Simulation summary

formula, symmetry, system, functional, result, experiment
ZnCdSrSi2, No. 119, -, GGA-PBEsol, K_0 67 GPa, -
SiF4, No. 217, at 6 GPa, HSE06+D3, cell volume per atom 12.0 A^3/atom, SiF4 (I-43m) at ambient pressure: volume = 15.83 Å³/atom (diffraction)
Ca2H2O2ClBr, No. 156, -, HSE, theoretical E_g 5.70 eV, -
Si2Ge3, R-3m, -, GGA-PBEsol, theoretical E_g 0.29 eV, "Si0.4Ge0.6 (alloy, amorphous): optical gap = 1.41 eV (film, hydrogenated alloy)"